DFT results

| Compound | Symmetry | System | Method | Remark | Result | experiment |
|---|---|---|---|---|---|---|
| In5AlP4Sb2 | Pm | - | r2SCAN meta-GGA | - | formation enthalpy -0.31 eV atom⁻¹ | - |
| IrFe8 | I4/mmm | - | DFT (PBEsol) | doubtful | electronic density of states near the Fermi level (within about 0.2 eV) 1.435 states/eV per atom; spin polarization P close to the Fermi level -1.30 %; maximum spin magnetic moment on a single atom 1.313 Bohr magnetons | - |
| Ge7Si | Cm, monoclinic | uniaxial strain ε = +2.25% along [100] | GFN1-xTB (tight binding) | - | energy relative to the unstrained structure 3.663 meV per atom; applied uniaxial stress (σ > 0 for tension) 2.104 GPa | - |
| MgAl2B6 (magnesium aluminum boride) | P6/mmm, hexagonal | - | DFT (PBEsol) | - | lowest q = 0 optical phonon frequency ν_opt (minus sign if imaginary) 248.4 cm^-1 | - |
| Pd9AgBi2 | P4/mmm | at 8 GPa | PET-MAD-S 1.6 (machine-learned potential) | - | V/N 15.8 Å³ per atom | - |
| PbBi2Te2Se2 | P2/m | -1.5% uniaxial strain along [100] | r2SCAN+rVV10 | - | unit-cell parameter a 7.334 Å; b lattice parameter 4.344 Å; lattice parameter c 14.34 Å; calculated density 7.710 g/cc; mean nearest-neighbour distance 2.995 Å; minimum first-shell distance around Se 2.831 Å | - |
| In2Se (indium selenide) | Pnnm, orthorhombic | - | WC | doubtful: it includes the strain energy of another functional's geometry | formation enthalpy -0.26 eV atom⁻¹ | - |
| TiSn3SSe7 | Pm | - | rev-vdW-DF2 | - | V/N 24.7 Å³ per atom | - |
| Ta2W4Mo intermetallic | R-3m, rhombohedral | uniaxial strain ε = +2.4% along [0001] | DFT-LDA | - | electronic density of states near the Fermi level (within about 0.2 eV) 0.377 states/eV per atom | - |
| Ba2Fe2O5 (barium iron oxide) | P4/mmm, tetragonal | parallel spins | PBEsol+U | - | theoretical band gap Eg 0.00 eV | - |
| RuPtPdNi5 intermetallic | P4/mmm, tetragonal | - | rSCAN | - | electronic density of states near the Fermi level (within about 0.2 eV) 1.431 states/eV per atom | - |
| AlIn2Se3 (aluminum indium selenide) | P1, triclinic | uniaxial strain ε = +3.6% along [010] | rev-vdW-DF2 | - | V/N 28.6 Å³ per atom | - |
| PdSn intermetallic | Pnma, orthorhombic | uniaxial strain ε = +0.8% along [010] | DFT (PBEsol) | - | V/N 19.0 Å³ per atom | unstrained PdSn (Pnma): volume 18.74 Å³/atom (diffraction) |
| CoPd3 | P4/nmm | - | DFT (PBEsol) | - | calculated density 11.55 g/cc; mean nearest-neighbour distance 2.593 Å; unit-cell parameter a 2.680 Å; lattice parameter c 15.14 Å; average of the 12 shortest interatomic distances from the Pd site 2.720 Å | - |
| CaSn2Se3 (calcium tin selenide) | Immm, orthorhombic | - | SOGGA | - | formation enthalpy -0.93 eV atom⁻¹ | - |
| Na3SbTe4 | I-43m, cubic | - | SevenNet-l3i5+D3(BJ) (machine-learned potential) | - | lowest q = 0 optical phonon frequency ν_opt (minus sign if imaginary) 23.98 cm^-1 | - |
| Fe5Si | P-3m1 | +1% biaxial strain in the (0001) plane, other dimensions held | DFT (PBEsol) | - | mean nearest-neighbour distance 2.404 Å; minimum first-shell distance around Fe 2.404 Å; longest Fe–X distance (X = first-shell neighbor) 2.428 Å | - |
| HgSe (mercury selenide) | R3m, rhombohedral | - | Stillinger-Weber (force field) | - | V/N 28.1 Å³ per atom | HgSe (F-43m): volume 28.15 Å³/atom (diffraction) |
| 2H-TaS2 | P63/mmc | -1.2% uniaxial strain along [1-100] | r2SCAN+D3(BJ) | - | theoretical band gap Eg 0.00 eV | - |
| Ni2Ge (nickel germanide) | P-62m, hexagonal | +2% equibiaxial strain in (0001) | DFT (PBEsol) | - | electronic density of states near the Fermi level (within about 0.2 eV) 0.513 states/eV per atom; energy relative to the unstrained structure 6.221 meV per atom; average in-plane stress (σxx + σyy)/2 (tensile > 0) 3.715 GPa | - |
| MoPt3 intermetallic | Pm-3m, cubic | - | HSE12s | - | V/N 15.3 Å³ per atom | - |
| Ag3Zn6Ga2BO12 | I222, orthorhombic | - | r2SCAN meta-GGA | - | V/N 11.9 Å³ per atom | - |
| Ru2NiPdSi2 (ruthenium nickel palladium silicide) | P4/mmm, tetragonal | - | HSE06 hybrid DFT | - | compression modulus 211 GPa | - |
| NbMo6 intermetallic | R-3m, rhombohedral | -1.2% equibiaxial strain in (0001) | HLE17 | - | electronic density of states near the Fermi level (within about 0.2 eV) 0.627 states/eV per atom | - |